Within r²SCAN, scandium oxide (Pbcn, no. 60) is found to have an atomic volume of 11.4 A^3/atom. As measured, Sc2O3 (Ia-3) has a volume of 11.80 Å³/atom (diffraction).

Within PBE+D3(BJ), WSTe (P-6m2, no. 187) is found to have an atomic volume of 20.4 A^3/atom.

Within PBE+U, Ca₂Ni₂Ta₃O₁₀ (Fmm2, no. 42) is found to have an atomic volume of 12.6 A^3/atom.

Pd₇Ga₃ (C2/m, no. 12) ((001) in-plane biaxial strain of -1%) was studied in r²SCAN, where its atomic volume equals 14.5 A^3/atom.

Within MACE-MPA-0 (machine-learned potential), CdHg₂STe₂ (P3m1, no. 156) is found to have an atomic volume of 33.7 A^3/atom.

Within LDA, W₃MoS₇Se (P3m1, no. 156) is found to have an atomic volume of 17.5 A^3/atom.

Within PET-OMat-S (machine-learned potential), ZrTiNi₂Si₄ (Pm, no. 6) is found to have an atomic volume of 13.8 A^3/atom.

Within PBE, ZrTaSi2 (R-3m) is found to have an atomic volume of 18.3 A^3/atom.

Within PBE, MoGePt (I4mm, no. 107) is found to have an atomic volume of 16.0 A^3/atom.

cubic double perovskite Ba₂YBiO₆ was studied in PBE, where its atomic volume equals 16.3 A^3/atom. Measurements on it find a volume of 15.73 Å³/atom (diffraction).

Al₄NPSb₂ (R3m, no. 160) was studied in PBEsol, where its atomic volume equals 21.7 A^3/atom.

Within SevenNet-l3i5 (machine-learned potential), Si3CGe2 (Imm2) (+4.5% biaxial strain in the (001) plane) (remark: doubtful: it relaxed to a cell whose proportions differ from the given one's by over 8%) is found to have an atomic volume of 18.2 A^3/atom.

Pt₂PdNiSi₄ (Pm, no. 6) was studied in MACE-MPA-0 (machine-learned potential), where its atomic volume equals 14.4 A^3/atom.

hcp Ru (P63/mmc) was studied in r²SCAN, where its atomic volume equals 13.5 A^3/atom. As measured, it has a volume of 13.55 Å³/atom (diffraction).

In₃P₂Sb (C222₁, no. 20) was studied in PBE, where its atomic volume equals 29.5 A^3/atom.

Within PET-OMat-S (machine-learned potential), RuPt₂NiGe₄ (Pm, no. 6) (-4.5% axial strain in the [010] direction) is found to have an atomic volume of 15.6 A^3/atom.